{"compound": "rhombohedral Hg4ZnSe5(11-20) surface", "space_group": "R3m", "system": "6.4 Å thick layer", "method": "DFT (PBE)", "valence band maximum below the vacuum level [eV]": 5.3}
{"compound": "Li3N-type Na3N(11-20) surface", "system": "4.4 Å thick layer", "method": "AM05", "surface formation energy [J/m²]": 0.2}
{"compound": "fcc Cu", "method": "CHGNet 0.3.0 (machine-learned potential)", "volume per atom [Å³/atom]": 12, "observed": "volume = 11.58 Å³/atom (diffraction)"}
{"compound": "luzonite AlGa3As4", "method": "r2SCAN meta-GGA", "remark": "doubtful: it includes the strain energy of another functional's geometry", "E_form [eV atom⁻¹]": -0.5}
{"compound": "CoNiGe2", "space_group": "Pmc21", "system": "(010) surface, 17.9 Å film", "method": "DFT-LDA", "density of electronic states g(E) within roughly 0.2 eV on either side of the Fermi level [states/eV per atom]": 0.402}
{"compound": "Ba2ZrTaO6", "space_group": "Fm-3m", "system": "neutral Ba vacancy, 40-atom cell, from the pure elements", "method": "MACE-MPA-0 (machine-learned potential)", "ΔEf [eV]": 0.4}
{"compound": "W2MoS4Se2", "system": "iron on the tungsten site (FeW) (next to 6 S) in a sheet, 25% Fe doping", "method": "r2SCAN meta-GGA", "net spin magnetization integrated over the cell [Bohr magnetons]": 2, "maximum spin magnetic moment on a single atom [Bohr magnetons]": 2.410}
{"compound": "rhombohedral Rb2O6IBr", "space_group": "R3m", "method": "WC", "volume per atom [Å³/atom]": 17}
{"compound": "trigonal WMoS3Se", "space_group": "P3m1", "method": "PBE0", "computed maximum gap around the Fermi energy [eV]": 1.968, "computed energy of the lowest unoccupied state relative to the highest occupied state [eV]": 1.968}
{"compound": "rhombohedral LaYGeI2", "space_group": "R3m", "system": "ultrathin sheet, 1L", "method": "DFT-LDA", "remark": "doubtful", "valence band maximum below the vacuum level [eV]": 5.0}
{"compound": "monoclinic ZrTiSe2Te2", "space_group": "Pm", "system": "ultrathin sheet, thickness of 3 layers", "method": "DFT-LDA", "remark": "doubtful", "density of electronic states g(E) within roughly 0.2 eV on either side of the Fermi level [states/eV per atom]": 0.290}
{"compound": "monoclinic TiSnSe4", "space_group": "P2/m", "method": "DFT (PBE)", "remark": "doubtful: it includes the strain energy of another functional's geometry", "E_form [eV atom⁻¹]": -0.7}
{"compound": "Tl2ClBr", "space_group": "R-3m", "method": "DFT (PBEsol)", "volume per atom [Å³/atom]": 33}
{"compound": "cubic CoCu2", "space_group": "Fm-3m", "method": "DFT (PBEsol)", "elastic modulus C44 [GPa]": 0.82}
{"compound": "cubic AuSn2", "space_group": "Fm-3m", "method": "revPBE", "density of electronic states g(E) within roughly 0.2 eV on either side of the Fermi level [states/eV per atom]": 0.525, "average vF [10⁵ m/s]": 9.926}
{"compound": "trigonal Ta2Nb2C3N", "space_group": "P3m1", "method": "PET-OMat-S (machine-learned potential)", "bulk modulus K [GPa]": 290}
{"compound": "trigonal Al2InN3(10-10) surface", "space_group": "P-3m1", "system": "5.2 Å thick layer", "method": "PET-OMat-S (machine-learned potential)", "surface formation energy [J/m²]": 2.5}
{"compound": "orthorhombic GeSe", "system": "ultrathin sheet, thickness of 3 layers", "method": "DFT-LDA", "CBM depth below vacuum [eV]": 3.9, "observed": "GeSe (Pnma): electron affinity = 4.27 eV (ionisation energy less the band gap)"}
{"compound": "rhombohedral Sc2InAlO6", "space_group": "R3", "system": "hafnium on the scandium site (HfSc) (site 1 of 2), 1 out of 8", "method": "DFT (PBEsol)", "remark": "doubtful", "net spin magnetization integrated over the cell [Bohr magnetons]": 0.478, "maximum spin magnetic moment on a single atom [Bohr magnetons]": 0.155}
{"compound": "cubic ZrNbFe4", "space_group": "F-43m", "system": "neutral zirconium-on-iron antisite defect (ZrFe), 24-atom simulation cell", "method": "DFT (PBE)", "average outward breathing displacement of the defect's nearest neighbours [Å]": 0.088, "maximum change in position of a host atom [Å]": 0.112}
{"compound": "AlAs", "space_group": "Pa-3", "system": "(001) surface, 3.5 Å film", "method": "DFT (PBEsol)", "valence band maximum below the vacuum level [eV]": 5.7, "observed": "AlAs (F-43m): ionisation energy = 6 eV"}
{"compound": "β-Sn(001) surface", "space_group": "I41/amd", "system": "11.1 Å thick layer", "method": "r2SCAN meta-GGA", "remark": "doubtful", "density of electronic states g(E) within roughly 0.2 eV on either side of the Fermi level [states/eV per atom]": 0.426}
{"compound": "MnFeCoNi", "space_group": "Pmm2", "system": "(110) surface, 4.0 Å film", "method": "DFT-LDA", "work function [eV]": 4.3}
{"compound": "orthorhombic Ga4ScAl3P8", "space_group": "Fmm2", "method": "PET-MAD-S 1.6 (machine-learned potential)", "modulus of rigidity (Hill average) [GPa]": 35.22, "Young's modulus (Voigt–Reuss–Hill average) [GPa]": 91.81, "frequency of the highest optical mode at Γ in the computed cell [1/cm]": 449.4, "mixing enthalpy with respect to P-4m2 GaAlP2 and P-4m2 GaScP2 [meV atom⁻¹]": 22.70, "Poisson's ratio νH in the Hill approximation": 0.303, "polycrystalline longitudinal sound velocity [km/s]": 6.240}